Calculated properties

When Cd0.5Zn0.5S0.5Se0.5 (wurtzite, P63mc) is measured, the band gap is 2.43 eV (film, 300 K, optical transmission). With evGW@r2SCAN, we obtain for ZnCdSSe (space group Cm) (at 1.5 GPa) a calculated min. direct gap of 2.656 eV.